First-principles data

[PET-OMat-S (machine-learned potential)] MgCdCo2O4 (magnesium cadmium cobalt oxide) in P3m1, trigonal (remark: not the ground state): incompressibility = 108 GPa
[PBEsol] TiO2-II in Pbcn, -1.5% uniaxial strain along [001]: a = 4.566 Å, b = 5.516 Å, length of lattice vector c = 4.806 Å, ρ = 4.383 g/cm³, mean nearest-neighbour distance = 1.863 Å, min. Ti–1NN distance = 1.863 Å [measured: TiO2 (Pbcn): a = 4.531, b = 5.501, c = 4.906 Å (powder, on the paper's own axes); unstrained TiO2 (α-PbO2 type, orthorhombic, Pbcn): density 4350 kg/m³, or 4.35 g/cm³ (theoretical (X-ray) density)]
[PBE+D3(BJ)] hexagonal barium dichloride: elastic stiffness constant C33 = 51.81 GPa, elastic stiffness constant C44 = 17.29 GPa, ν (Hill average) = 0.316, longitudinal sound velocity vl (polycrystalline) = 3.757 km s⁻¹, polycrystalline transverse sound velocity = 1.950 km s⁻¹, Debye temperature from elastic constants = 212.1 K
[PBE] Ti4Co5Ni intermetallic in P4/mmm, tetragonal, +0.8% uniaxial strain parallel to [100] (remark: doubtful): magnetic moment per atom = 0.37 μB per atom
[LDA] InS in R3m, on the lattice of InSe (remark: doubtful: the gap is so narrow that the bands may be crossed or inverted): theoretical band gap = 0.14 eV [measured: unstrained InS (orthorhombic, Pnnm): band gap 1.9 eV]
[PBEsol] Ti3Al5 intermetallic in Pmmm, orthorhombic: density of states within about 0.2 eV of the Fermi energy = 0.581 states/eV per atom
[rVV10] Pb2SSe in Amm2, orthorhombic: a = 4.440 Å, b = 4.266 Å, length of lattice vector c = 12.01 Å, ρ = 7.669 g/cm³, mean nearest-neighbour distance = 2.811 Å
[PBE] NiPd in P-6m2: atomic volume = 13.4 Å³ per atom